Simulation summary

Ba3Ti2S6 (space group I4/mmm, No. 139) / PBEsol / magnetic moment: 0.03 μB per atom
cubic BaFeO3 (space group Pm-3m), at 1.5 GPa / r2SCAN / magnetic moment: 0.80 μB per atom; vs lab value: BaFeO3 (cubic perovskite, Pm-3m) at ambient pressure: saturation moment per atom = 0.7 μB (powder, in a saturating field, magnetisation)
Co2NiCdN (space group P4/mmm), on the lattice of Co2NiZnN / SCAN / magnetic moment: 0.61 μB per atom
MnGaGe (space group P4/nmm, No. 129), biaxially strained by -3.6% in the (100) plane, cell otherwise fixed / HISS / magnetic moment: 1.27 μB per atom; vs lab value: unstrained MnGaGe (P4/nmm): saturation moment per atom = 0.5533 μB (4.2 K, saturation magnetization)
MnWB4 (space group Immm) / PBEsol+SOC / magnetic moment: 0.45 μB per atom
GdFe2Si2 (space group I4/mmm) / PBEsol / magnetic moment: 1.40 μB per atom
InGeCrF6 (space group P3, No. 143), -0.75% [11-20] uniaxial strain / HSE06 / magnetic moment: 0.33 μB per atom
NiPt2 (space group I4/mmm, No. 139) / HSEsol / magnetic moment: 0.58 μB per atom